| Crystal | Symmetry | Case | Theory | Result | experiment |
|---|---|---|---|---|---|
| Co2Pd2Pt3 | C2/m | - | r2SCAN | elastic stiffness C44 123 GPa; elastic stiffness C55 78.2 GPa; elastic stiffness C66 107 GPa; elastic stiffness C15 -25.9 GPa; elastic stiffness C25 -10.4 GPa; elastic stiffness C35 11.0 GPa | - |
| Cs2CdVBr6 | Fm-3m | - | r2SCAN+U+rVV10 | largest sphere-integrated spin magnetic moment 2.60 μB | - |
| GaRhSe<sub>3</sub> | P2<sub>1</sub>/m, monoclinic | - | r2SCAN+rVV10 | 4s orbital population per Ga atom (occupied states) 1.1; occupied Ga 4s band center relative to the valence band maximum -6.93 eV; 4p orbital population per Ga atom (occupied states) 1.7; 4d orbital population per Rh atom (occupied states) 8.0; occupied Rh 4d band center relative to the valence band maximum -2.31 eV; 4p orbital population per Se atom (occupied states) 4.3 | - |
| ScPdZnGa | F-43m | - | r2SCAN | 4s orbital population per Ga atom (occupied states) 1.3; normalized first moment of the occupied Ga 4s projected density of states about E<sub>F</sub> -6.93 eV; 4p orbital population per Ga atom (occupied states) 2.7; normalized first moment of the occupied Ga 4p projected density of states about E<sub>F</sub> -3.17 eV | - |
| CuMgScSe<sub>3</sub> | P2<sub>1</sub>/m, monoclinic | - | r2SCAN | rate of change of the band gap with pressure -12.7 meV/GPa; computed volumetric deformation potential of the energy gap 0.77 eV; computed volume deformation potential of the minimum direct band gap 0.74 eV; bulk modulus B 61.1 GPa | - |
| C14H12Cl2N2O | P-1 | - | r2SCAN+rVV10 | effective hole mass 13° away from the [111] direction 7.0 m0; effective mass of holes at 8° to the b-axis 21 m0 | - |
| Sc<sub>2</sub>Ru<sub>12</sub>Si<sub>7</sub> | P-6, hexagonal | - | r2SCAN | average interband dielectric loss factor ε″ over the 800–2500 nm band 50 | - |
| LiTi3Nb(PO4)6 | R3 | - | r2SCAN | average Li Bader charge 0.94 e; average Ti Bader charge 2.48 e; average Nb Bader charge 3.02 e; average P Bader charge 3.92 e; average O Bader charge -1.45 e | - |
| Sr<sub>2</sub>TbPaS<sub>6</sub> | P2<sub>1</sub>/c, monoclinic | - | r2SCAN+rVV10 | formation enthalpy -2.26 eV/atom | - |
| RbSn<sub>2</sub>Cl<sub>5</sub> | I4/mcm, tetragonal | tin-119 Mössbauer spectra | r2SCAN+rVV10 | tin isomer shift referenced to SnO<sub>2</sub> or CaSnO<sub>3</sub> 4.01 mm/s; ΔE<sub>Q</sub>(Sn) -1.29 mm/s; electric field gradient V<sub>zz</sub> at Sn 14.3 ×10²¹ V/m²; η<sub>Q</sub>(Sn) 0.76 | - |
| CaAg<sub>6</sub>In<sub>6</sub> | Immm, orthorhombic | - | r2SCAN | 4d orbital population per Ag atom (occupied states) 9.8; normalized first moment of the occupied Ag 4d projected density of states about E<sub>F</sub> -5.30 eV; 5s orbital population per In atom (occupied states) 1.3; normalized first moment of the occupied In 5s projected density of states about E<sub>F</sub> -5.55 eV; 5p orbital population per In atom (occupied states) 2.4; normalized first moment of the occupied In 5p projected density of states about E<sub>F</sub> -3.14 eV | - |
| SrGeMoO<sub>5</sub> | C2/c, monoclinic | - | r2SCAN+U | density of states effective mass for electrons 7.8 m0; N<sub>C</sub> (300 K) 5.4e+20 cm^-3; ΔE to next CB (same spin) 0.00 eV; hole effective mass m<sub>h</sub>* 0.80 m0; DOS effective mass m*<sub>DOS</sub> (holes) 6.2 m0; effective density of states for holes at T = 300 K 3.9e+20 cm^-3 | - |
| Pb2HfO6 | P42/mnm | - | r2SCAN | average Pb Bader charge 2.22 e; average Hf Bader charge 2.76 e; average O Bader charge -1.20 e | - |
| KNaCmTaO<sub>5</sub> | P4/nmm, tetragonal | - | r2SCAN | ⟨V<sub>Bader</sub>⟩(K) 20.0 Å^3; ⟨V<sub>Bader</sub>⟩(Na) 8.1 Å^3; average Bader volume of Cm 16.9 Å^3; ⟨V<sub>Bader</sub>⟩(Ta) 10.5 Å^3; ⟨V<sub>Bader</sub>⟩(O) 15.9 Å^3 | - |
| Sr<sub>2</sub>NiIrGe<sub>2</sub> | Ibam, orthorhombic | - | r2SCAN+rVV10 | CIE L* 72; CIELAB a* 6; b* 16; chroma C* 18 | - |
| ordered Hf<sub>0.5</sub>Ti<sub>0.5</sub>O<sub>2</sub> | I4<sub>1</sub>md, tetragonal | - | r2SCAN | G-modulus 108 GPa; Young's modulus (Y) 280 GPa; Poisson's ratio σ 0.29; theoretical density 7.00 g/cm3; bulk modulus B 223 GPa; elastic anisotropy (universal index) 1.9 | Hf0.5Ti0.5O2 (Pbcn): density = 7.21 g/cm³; Hf0.5Ti0.5O2 (columbite-type (alpha-PbO2), disordered cations, Pbcn): bulk modulus = 147 GPa (ceramic, 300 K, high-pressure x-ray diffraction) |